{"compound": "In₄NbMg₂", "space_group": "I4/mmm", "method": "DFT-r2SCAN", "calculated band gap Eg [eV]": 0.00}
{"compound": "AgKHF₆", "space_group": "P1", "method": "DFT-HSE06", "calculated band gap Eg [eV]": 2.53}
{"compound": "RuNb3S6", "space_group": "P6322", "method": "DFT-HSE06", "calculated band gap Eg [eV]": 0.00}
{"compound": "Ac2CdCl8", "space_group": "C2/m", "method": "DFT-HSE06", "calculated band gap Eg [eV]": 5.09}
{"compound": "CoNi₂Rb₂S₄", "space_group": "Fmmm", "method": "DFT-r2SCAN", "calculated band gap Eg [eV]": 0.54}
{"compound": "Fe₂BaTlCl₈", "space_group": "C2/m", "method": "r2SCAN+U+rVV10", "calculated band gap Eg [eV]": 0.00}
{"compound": "Be₂LiNaF₆", "space_group": "C2/c", "method": "DFT-HSE06", "calculated band gap Eg [eV]": 9.98}
{"compound": "YCu3Pd4O12", "space_group": "Im-3", "method": "DFT-HSE06", "calculated band gap Eg [eV]": 0.00}
{"compound": "SnAlPo", "space_group": "R-3m", "method": "DFT-HSE06", "calculated band gap Eg [eV]": 0.00}
{"compound": "BaZnBe₂B₂O₆F₂", "space_group": "P-3", "method": "DFT-HSE06", "calculated band gap Eg [eV]": 7.27}
{"compound": "Au₄Rb₇H", "space_group": "C2/m", "method": "DFT-HSE06", "calculated band gap Eg [eV]": 0.00}
{"compound": "C12H22CoN4O6", "space_group": "P-1", "method": "DFT-HSE06", "calculated band gap Eg [eV]": 4.73}
{"compound": "C₃H₅LiO₂", "space_group": "P2₁/c", "method": "DFT-HSE06", "calculated band gap Eg [eV]": 7.07}
{"compound": "Ga3AlN4", "space_group": "P-43m", "method": "GW (G0W0@r2SCAN)", "calculated band gap Eg [eV]": 4.02, "expt.": "Ga3AlN4 (alloy, P63mc): band gap 3.95 eV (film, 106 nm, 300 K, spectroscopic ellipsometry)"}
{"compound": "Ni₂CoFe₆Y₃", "space_group": "R-3m", "method": "DFT-HSE06", "calculated band gap Eg [eV]": 0.00}
{"compound": "SrMg7Al5", "space_group": "Imm2", "method": "DFT-r2SCAN", "calculated band gap Eg [eV]": 0.00}
{"compound": "CaBaSe₂", "space_group": "R-3m", "method": "r2SCAN+rVV10", "calculated band gap Eg [eV]": 2.20}
{"compound": "Ca[B(OH)₄]₂·2H₂O", "space_group": "P2/c", "method": "DFT-HSE06", "calculated band gap Eg [eV]": 7.52}
{"compound": "VFeTe₄", "space_group": "Pmn2₁", "method": "r2SCAN+rVV10", "calculated band gap Eg [eV]": 0.00}
{"compound": "Sc4Rh3Pt", "space_group": "R-3m", "method": "DFT-r2SCAN", "calculated band gap Eg [eV]": 0.00}
{"compound": "full-Heusler TiRu₂Ge", "method": "DFT-r2SCAN", "calculated band gap Eg [eV]": 0.07}
{"compound": "Pt₃Sc", "space_group": "P6₃/mmc", "method": "DFT-r2SCAN", "calculated band gap Eg [eV]": 0.00}
{"compound": "Sr₃C₃Te", "space_group": "P-6m2", "method": "DFT-HSE06", "calculated band gap Eg [eV]": 1.71}
{"compound": "FeSrPoO₆", "space_group": "C2", "method": "DFT-HSE06", "calculated band gap Eg [eV]": 1.88}